First-principles data

InSc6AlN8 (space group No. 12) by PBE0 => calculated band gap 2.4 eV
manganese silicon telluride (space group No. 163) by HSEsol (remark: not the ground state) => calculated band gap 0.8 eV
Ga3PAsSb (space group No. 156), lattice fixed to that of Al3PAsSb by B3LYP (remark: doubtful: the run may have ended in a false, metastable or unconverged electronic or spin state) => calculated band gap 0.3 eV
MnP-type nickel monosilicide (space group No. 62), shear strain of +4.5% between the [001] and [010] directions by MS1 => calculated band gap 0.0 eV; vs observed: unstrained NiSi (Pnma): band gap = 0 eV (metallic, no gap)
Co7Ge (space group No. 225) by HSE06 => calculated band gap 0.0 eV
TiSSe (space group No. 24), ε_[010] = -1%, uniaxial by HSE06 => calculated band gap 1.7 eV
Ca4Mg2As2BiSb (space group No. 8), ε_[001] = +1%, uniaxial by PBE0 => calculated band gap 2.2 eV
Li12As2BiP (space group No. 44), ε_[010] = -2.4%, uniaxial by r2SCAN+D4 => calculated band gap 0.7 eV
AlIn3N2P2 (space group No. 25) by HSE03 => calculated band gap 0.0 eV
Ga3As2Sb (space group No. 157) by HSE06 => calculated band gap 0.4 eV
La2MgSiO6 (space group No. 148) by GW (G0W0 from HSE06) => calculated band gap 6.1 eV
double perovskite NbLaCa2O6, +1% uniaxial deformation along [001], cell otherwise fixed by HSE06 => calculated band gap 4.8 eV
InCa2 (space group No. 189), lattice fixed to that of Sr2In by HSE06 => calculated band gap 0.0 eV
Zn8Cd2Se3STe6 (space group No. 6) by r2SCAN => calculated band gap 0.6 eV
Sc2PdCu2 (space group I4/mmm) by PBEsol => calculated band gap 0.0 eV
Cr2Ti2HfN5 (space group No. 160), biaxially strained by +0.8% in the (0001) plane by HSE12 => calculated band gap 0.0 eV
Li2C2N2TeSe (space group No. 156) by r2SCAN => calculated band gap 3.5 eV
ScBiO3 (space group Cc), at 10 GPa by HSE06 => calculated band gap 3.6 eV
Ag2Al2S3Te (space group C2), -0.8% uniaxial strain along [001] by PBE0 => calculated band gap 3.3 eV
IrCo2Mn3Si6 (space group No. 12) by HSE12s => calculated band gap 0.0 eV
2H-CuYO2 by HSE06 => calculated band gap 4.0 eV; vs observed: CuYO2 (phase not stated): optical gap = 3.5 eV
Zn3S2Se (space group P-4m2) by PBEsol0 => calculated band gap 3.4 eV
SrCs2ClI3 (space group No. 71), lattice fixed to that of Cs2CaClI3 by HSE06 => calculated band gap 5.0 eV
Sn2CdHgS4 (space group P2/m) by HSE06 => calculated band gap 0.0 eV
Mg2LaTaO6 (space group R-3), +2% uniaxial strain along [11-20] by DD-RSH-CAM => calculated band gap 7.0 eV
CBr2O4 (space group Pna21) by GW (G0W0 from r2SCAN) => calculated band gap 4.2 eV
CdAg2GeTe3S (space group No. 8), ordered, space group Cm, 50% unlike pairs by GW (G0W0 from HSE06) => calculated band gap 1.0 eV
Zn4Sr2GeSi3 (space group No. 115) by OFR2 => calculated band gap 0.0 eV
2H delafossite silver aluminum oxide by r2SCAN0 => calculated band gap 3.9 eV; vs observed: AgAlO2 (Pna21): band gap = 2.8 eV (powder)
TiCdSO6 (space group No. 163) by HSE06 => calculated band gap 3.7 eV
FeY6As2 (space group No. 189) by r2SCAN => calculated band gap 0.0 eV
InAlGa2Mn2 (space group No. 8) by r2SCAN => calculated band gap 0.0 eV